When cubic Ni7O8 in P4332 is calculated with r2SCAN+U, the atomic volume is 9.5 A^3/atom.
When the (110) surface of Nb3Au2 in I4/mmm is calculated with DFT (r2SCAN), the vacuum work function is 4.66 eV.
We ran DFT (r2SCAN) on cubic Hf2GeN4 in Fd-3m and found that its calculated density is 9.48 g/cm3, its E_hull (compound itself excluded from the hull) is 123 meV/atom, its cohesive energy (E_coh) is 6.29 eV/atom and its density of states at the Fermi level is 0.08 per eV per atom.
As measured, Cu2BaS2 (Pnma) has a volume of 19.51 Å³/atom (diffraction). When β-Cu2BaS2 is calculated with DFT (r2SCAN), the atomic volume is 19.1 A^3/atom.
We ran r2SCAN+U on rhombohedral Mn2Cd3O5 in R-3m and found that its largest atomic magnetic moment is 4.28 Bohr magnetons, its volume magnetization μ0M is 0.00 T, its absolute DOS spin polarization at EF is 0.0 % and its energy by which FM order is favored over the best competing order is -35 meV per magnetic atom.
We ran PBE against the same mixture on tetragonal Al4Nb in P4/nmm (compare: mixture) and found that its energy above the competing phase assemblage with the Perdew-Burke-Ernzerhof functional is 27 meV/atom.
When Ni6Nb7 μ phase is calculated with DFT (PBE), the atomic volume is 14.6 A^3/atom.
We ran DFT (PBE) on tetragonal Cu2Os2Ti3 in I4/mmm and found that its theoretical band gap is 0.00 eV.
We ran DFT (r2SCAN) on tetragonal Mn4Na3N4 in P4/mmm and found that its largest atomic magnetic moment is 2.71 Bohr magnetons, its volume magnetization μ0M is 0.00 T, its absolute DOS spin polarization at EF is 0.0 % and its energy by which FM order is favored over the best competing order is -185.1 meV per magnetic atom.
We ran hybrid DFT (HSE06) on orthorhombic NiGeS in Pca21 and found that its theoretical minimum vertical gap between the valence and conduction bands is 0.57 eV.
We ran DFT (r2SCAN) on orthorhombic PaTlF6 in Cmme and found that its atomic volume is 18.0 A^3/atom.
We ran optB86b-vdW on tetragonal Th2N2Te in I4/mmm and found that its net spin moment is 0.00 Bohr magnetons per atom.